{"compound": "rhombohedral ordered In₀.₅Ga₀.₅P", "space_group": "R3m, No. 160", "system": "on the lattice of InGaAs2", "measured": "unstrained In0.5Ga0.5P (alloy, F-43m): band gap = 1.9 eV (295 K)", "method": "HSE06", "calculated Eg^dir [eV]": 0.901}